Compound	Symmetry	Case	measured	Theory	Remark	Result
Ta$_{3}$AlC$_{2}$ MAX phase	-	-	a = 3.09, c = 19.16 Å	r2SCAN	-	cell length a 3.090 Å; unit-cell parameter c 19.21 Å
GeSi$_{2}$N$_{4}$	P2$_{1}$/m, monoclinic	Si$_{Ge}$[0] center, 28-atom supercell, elemental reference states	-	PET-OMat-S (machine-learned potential)	-	defect formation enthalpy ΔH$_{f}$ -2.43 eV
Li$_{2}$AgSn$_{2}$(001) slab	I4$_{1}$/amd, tetragonal	19.8 Å thick film	-	PET-OMat-S (machine-learned potential)	-	specific surface energy 0.88 J m-2
half-Heusler titanium cobalt antimonide	-	-	hole mass = 1.9 m_e (half-Heusler C1b, single crystal, heavy holes, ARPES)	r2SCAN	-	hole effective mass m$_{h}$* harmonically averaged over directions 0.706 m_e
TiNiGe	Pnma, orthorhombic	H$_{i}$[0] center, 24-atom simulation cell	-	PBEsol	-	calculated HOMO-LUMO energy gap ΔE$_{HL}$ 0.000 eV
trigonal tellurium(0001) slab	P3$_{1}$21, trigonal	10.0 Å thick film	Te (P3121): work function = 4.73 eV (thermal work function)	r2SCAN	-	workfunction 4.67 eV
ruthenium aluminide (RuAl)	-	thin (110)-oriented layer, approximately 8 Å thick, with Ta on the outermost Al sites	-	PBEsol	-	workfunction 5.05 eV
In$_{3}$GaP$_{4}$	P$\bar{4}$3m, cubic	-	-	PBE+D3	-	mean atomic volume 24.9 Å³/atom
Ta$_{2}$AsP(100) slab	Imm2, orthorhombic	5.0 Å thick film	-	PBEsol	-	average nearest-neighbor distance ⟨d$_{NN}$⟩ 2.477 Å; z$_{max}$ − z$_{min}$ of the slab's atomic positions 3.733 Å; shortest interatomic distance 2.351 Å
Ba$_{3}$SrSn$_{4}$O$_{12}$	Pmm2, orthorhombic	-	-	PBEsol	-	effective mass of electrons 0.27 m_e
Ru$_{4}$IrCu$_{3}$Al$_{6}$	Amm2, orthorhombic	-	-	PET-OMAD-S (machine-learned potential)	-	shear modulus (VRH average) 82.15 GPa; modulus of elasticity (Hill average) 214.1 GPa; Poisson's ratio (Voigt–Reuss–Hill average) 0.303
Zr$_{3}$CN$_{2}$	P$\bar{3}$m1, trigonal	Ta$_{Zr}$ center (next to 6 N), 8.33% Ta-doped	-	r2SCAN	-	DOS near E$_{F}$ (about ±0.4 eV) 0.290 states/eV per atom
NbW$_{2}$SnS$_{8}$	P$\bar{6}$m2, hexagonal	Se$_{S}$ center (site 2 of 4), substituted fraction x = 1/24	-	rev-vdW-DF2	-	DOS near E$_{F}$ (about ±0.4 eV) 0.255 states/eV per atom
Mg$_{2}$SnSiN$_{4}$	I$\bar{4}$, tetragonal	-	-	HSE06@PBE	-	calculated E$_{gap}$ 3.23 eV
thorium diantimonide (ThSb$_{2}$)	P4/nmm, tetragonal	(100)-oriented surface, 4.4 Å thick film	-	PBEsol	-	specific surface energy 0.97 J m-2
Rb$_{3}$BrI$_{2}$(110) slab	P4/mmm, tetragonal	6.0 Å thick film	-	HSE06@PBE	-	calculated lowest direct band-gap energy E$_{dir}$ 4.334 eV
NbMoS$_{4}$	P$\bar{6}$m2, hexagonal	V$_{Mo}$[0] center, 24-atom simulation cell	-	GFN1-xTB (tight binding)	-	DOS near E$_{F}$ (about ±0.4 eV) 0.798 states/eV per atom
GaB2As3	P3m1	neutral B-on-As antisite (site 5 of 6), 36-atom cell	-	PBEsol	-	DOS near E$_{F}$ (about ±0.4 eV) 0.118 states/eV per atom
CaF2	Pnma	-	CaF2 (Fm-3m): volume = 13.59 Å³/atom (diffraction)	PBE	-	mean atomic volume 12.9 Å³/atom
MoSeTe	P6$_{3}$mc, hexagonal	ultrathin sheet, 1 ML	-	LDA	doubtful	conduction band minimum below the vacuum level 4.50 eV
Hf$_{4}$S$_{5}$ClSe$_{2}$	Cm, monoclinic	near configuration	-	PBE+D3(BJ)	-	energy change ΔE on forming the pair from isolated defects 0.011 eV
barium hydride (BaH$_{2}$)	Pnma, orthorhombic	Sc$_{Ba}$ center, substituted fraction x = 1/8	-	PBEsol	-	calculated widest DOS gap near the Fermi level E$_{F}$ 1.921 eV; calculated HOMO-LUMO energy gap ΔE$_{HL}$ 0.000 eV
MoWSe$_{4}$	P$\bar{3}$m1, trigonal	Sb$_{Se}$ center (site 2 of 4), substituted fraction x = 1/24	-	PBE+D3(BJ)	-	ΔE$_{sub}$ 2.17 eV
InGaO$_{3}$	R$\bar{3}$, rhombohedral	-	InGaO3 (P63/mmc): volume = 11.42 Å³/atom (diffraction)	PBEsol	-	mean atomic volume 11.2 Å³/atom